r2SCAN run on Fe₃Ni₄Al in I4/mmm finished: shear modulus = 81 GPa, Young's modulus = 212 GPa
HSE06 run on Mn2SiO4 in Pnma finished: volume = 12 Å³/atom [experiment: volume 11.62 Å³/atom (diffraction)]
r2SCAN run on PrSmAl₂O₆ (10-14) surface in R32 finished: surface energy = 1.6 J/m2
r2SCAN run on Ni₁₂Cu₅Zn₅InTe₂ (001) surface in P4/mmm, no spin finished: surface energy = 0.2 J/m2
DD-RSH-CAM with spin-orbit coupling run on SnS in P2₁3 finished: computed band gap = 2.1 eV [experiment: SnS (orthorhombic, Pnma): band gap 1.11 eV (single crystal, 77 K, indirect, optical absorption)]
r2SCAN run on La₂LuZr₄S₁₀ in Cmcm, interstitial helium (Heᵢ) finished: binding energy of one added He atom = -1.08 eV, volume that one added He atom takes up = 4.9 Å³, change of the cell's net moment with one He atom added = 0.00 μB
HSE06 run on NaGdZn₆Ni₁₂O₃₂ in Cm (remark: the magnetic order is undecided) finished: magnetic moment = 0.1 μB/atom
G0W0 with spin-orbit coupling run on Pb₂Si₂O₇ in C2 finished: computed band gap = 2.8 eV
r2SCAN run on Ta5Nb3O20 in C2/m, (001) surface finished: ionization potential = 5.9 eV
r²SCAN+rVV10 run on SbS in P21/c finished: magnetic moment = 0.0 μB/atom
DD-r²SCANH with spin-orbit coupling run on ordered In₀.₂₅Ga₀.₇₅N in I-42m finished: computed band gap = 2.4 eV [experiment: In0.25Ga0.75N (alloy, wurtzite, P63mc): band gap 2.71 eV (film, spectroscopic ellipsometry)]
r2SCAN run on ThCu2Ge2 in I4/mmm finished: magnetic moment = 0.0 μB/atom
r2SCAN run on Er₃Zn₄Si₄ in Fmm2 finished: bulk modulus = 88 GPa
r²SCAN+U run on SrCrO₃ in P4/mmm finished: volume = 11 Å³/atom
r²SCAN+rVV10 run on Rb₃Zr₂I₇ in Amm2 finished: magnetic moment = 0.1 μB/atom
r2SCAN run on BaIr₂GeSi in P4/nmm finished: shear modulus = 56 GPa, Young's modulus = 136 GPa